Compound, Space group, Case, Functional, Remark, Result, measured
HgZn5S3Te3, P3m1, "Al substituting for Zn (site 1 of 5), 1 in 15", DFT (PBEsol), -, calculated occupied-unoccupied gap 0.000 eV, -
Ca4Ni3Bi8, P-4m2, "neutral Ni vacancy (site 3 of 3), 30-atom cell, from the pure elements", r²SCAN+rVV10, -, ΔEf 0.33 eV, -
orthorhombic CaRhZn intermetallic, "Pnma, orthorhombic", "(0 1 0) facet, 6.6 Å film", DFT-LDA, -, average DOS within approximately ±0.2 eV of the Fermi level 0.491 states/eV per atom, -
LaGa6Al, P4/mmm, "Hg substituting for Ga (next to 2 Al and 3 Ga), 1 in 24", DFT (PBEsol), -, energy of substitution 0.16 eV, -
cubic Li2O (lithia), "Fm-3m, cubic", -, sX-LDA, -, calculated widest band gap in the vicinity of the Fermi level 6.518 eV; calculated occupied-unoccupied gap 6.518 eV, optical gap 6.6 eV (optical absorption)
orthorhombic Ba2CaF6 (barium calcium fluoride), "Immm, orthorhombic", "(0 1 0) facet, 5.9 Å film", DFT (PBEsol), -, electron affinity (EA) 2.17 eV, -
orthorhombic Zn2Cd3Se2Te3, "Imm2, orthorhombic", -, DFT-LDA, doubtful: it includes the strain energy of another functional's geometry, formation enthalpy -0.41 eV per atom, -
rhombohedral Rh2NiAl4 intermetallic, "R-3m, rhombohedral", "(0001) facet, 20.0 Å film", DFT (PBEsol), -, E_surf 1.64 J m⁻², -